Simulation summary

Crystal; Space group; Method; Result; measured
Sr2GeO3; P-1; r2SCAN meta-GGA; calculated minimum direct band gap 2.68 eV; -
Na2Pa2Ta2O11; C2/c, no. 15; r2SCANh; "calculated minimum direct band gap 4.41 eV; calculated E_gap with SO coupling 4.11 eV; ρ_calc 7.28 g/cm³; E_hull (compound itself excluded from the hull) 77 meV atom⁻¹"; -
LiMnMoO4F; Cc, no. 9; HSE06 hybrid DFT; "calculated minimum direct band gap 3.59 eV; calculated E_gap with SO coupling 3.45 eV"; -
Ba2TiSiP4; C2/c, no. 15; r2SCAN meta-GGA; calculated minimum direct band gap 0.93 eV; -
CsZr3F13; P-3m1, no. 164; r2SCAN+rVV10; calculated minimum direct band gap 6.44 eV; -
Bi2GeSe5; Pnma, no. 62; r2SCAN+rVV10; calculated minimum direct band gap 0.77 eV; -
MoSbS4; P1; r2SCAN+rVV10; calculated minimum direct band gap 1.53 eV; -
Ag2TaXeF11; C2/c; HSE06+D3; "calculated minimum direct band gap 2.09 eV; ρ_calc 4.99 g/cm³"; -
BeAlAsTe; Pmn21, no. 31; HSE06 hybrid DFT; calculated minimum direct band gap 2.29 eV; -
Zn2AuInO4; P63/mmc, no. 194; HSE06 hybrid DFT; "calculated minimum direct band gap 2.35 eV; calculated E_gap with SO coupling 1.14 eV"; -
ilmenite-type LiAsO3; -; HSE06 hybrid DFT; calculated minimum direct band gap 6.06 eV; -
Cu2PtO4; C2/m, no. 12; r2SCAN+U; calculated minimum direct band gap 1.09 eV; -
MgPNS2; P21/c, no. 14; r2SCAN+rVV10; calculated minimum direct band gap 3.49 eV; -
Cu2ZrO3; Cm, no. 8; r2SCAN meta-GGA; calculated minimum direct band gap 2.08 eV; -
LiAlH4; P21/c, no. 14; r2SCANh; "calculated minimum direct band gap 5.59 eV; ρ_calc 1.25 g/cm³; E_hull (compound itself excluded from the hull) -8 meV atom⁻¹"; LiAlH4 (monoclinic, P21/c): density = 0.917 g/cm³
Ge2WO5; P1, no. 1; r2SCAN meta-GGA; calculated minimum direct band gap 1.31 eV; -
Th3SbAs3; R3c, no. 161; HSE06 hybrid DFT; "calculated minimum direct band gap 0.50 eV; calculated E_gap with SO coupling 0.28 eV"; -
Li2RuNbO6; P2/c, no. 13; HSE06 hybrid DFT; calculated minimum direct band gap 2.51 eV; -
Cu4O3; I41/amd; HSE06 hybrid DFT; calculated minimum direct band gap 2.50 eV; Cu4O3 (paramelaconite, I41/amd): smallest direct gap = 1.37 eV (film, 300 K, UV-Vis-NIR transmission and reflectance)
BiCrO3; Ima2, no. 46; r2SCAN+U; calculated minimum direct band gap 2.21 eV; -
AgZrO3; P21, no. 4; r2SCAN meta-GGA; calculated minimum direct band gap 0.44 eV; -
Si2O3NH; P31; HSE06 hybrid DFT; calculated minimum direct band gap 6.80 eV; -
HgSc2SiO6; P-1; r2SCAN+rVV10; calculated minimum direct band gap 3.56 eV; -
Zn3Be3Se4S2; P1, no. 1; HSE06 hybrid DFT; calculated minimum direct band gap 3.87 eV; -